| Crystal | Space group | System | Theory | Remark | Result | experimental value |
|---|---|---|---|---|---|---|
| tetragonal platinum(II) sulfide (PtS) | P42/m | +0.75% biaxial strain in the (001) plane | DFT (PBEsol) | - | mean atomic volume 16.9 Å³ per atom | unstrained PtS (P42/mmc): volume = 18.36 Å³/atom (diffraction) |
| tetragonal Ge2 Mg1 Ru2 | I4/mmm | - | DFT (PBEsol) | - | electrical resistivity at 300 K 25.7 μΩ cm | - |
| WPt5Al4 | P4/mmm | - | SevenNet-l3i5 (machine-learned potential) | - | B_0 181 GPa | - |
| orthorhombic Hf1 N2 Nb1 | Pmma | - | r2SCAN meta-GGA | - | density of states within about 0.2 eV of the Fermi energy 0.420 states/eV per atom | - |
| hexagonal Ba1 Ga1 Si1 | P-6m2 | - | r2SCAN meta-GGA | - | mass density 4.868 g/cm^3; mean NN distance 2.815 Å; lattice parameter along the a axis 4.233 Å; c lattice constant 5.169 Å; mean distance d_avg of the 3 nearest atoms from the Ga site 2.444 Å | - |
| BaMgPd2In2 | P-3m1 | - | DFT (PBEsol) | - | heat of formation -0.57 eV atom⁻¹ | - |
| monoclinic ordered Ba0.5Sr0.5Au2AgZn2 | C2/m | at 3 GPa | PET-OMAD-S (machine-learned potential) | without LO-TO splitting | highest optical phonon frequency at Γ 200 cm⁻¹ | - |
| triclinic Cl3 I3 In2 K1 Y1 | P1 | - | r2SCAN meta-GGA | doubtful: two programs disagree under PBEsol | m_e* 0.77 m_e | - |
| orthorhombic In1 Sc2 Zr1 | Pmm2 | - | HISS | - | density of states within about 0.2 eV of the Fermi energy 0.421 states/eV per atom; Fermi-surface average of v_F 3.547 10⁵ m/s | - |
| LiNiP | P4/nmm | - | DFT (PBEsol) | - | density of states within about 0.2 eV of the Fermi energy 0.674 states/eV per atom; Drude ħω_p (rms average over x, y and z) 5.276 eV; intraband plasma energy for polarisation parallel to the basal plane 5.720 eV; intraband plasma energy for polarisation parallel to the c axis 4.249 eV; ⟨ρλ⟩ (orientational average) 8.362 10⁻¹⁶ Ω m²; (ρλ)_ab 7.025 10⁻¹⁶ Ω m² | - |
| chalcopyrite zinc tin antimonide | - | +1.2% biaxial strain in the (001) plane | r2SCAN meta-GGA | - | out-of-plane strain ε_⊥ for the (001) orientation -1.157 % | - |
| Ta4WRu3 | P4/mmm | - | MACE-MPA-0 (machine-learned potential) | without LO-TO splitting | highest optical phonon frequency at Γ 188 cm⁻¹ | - |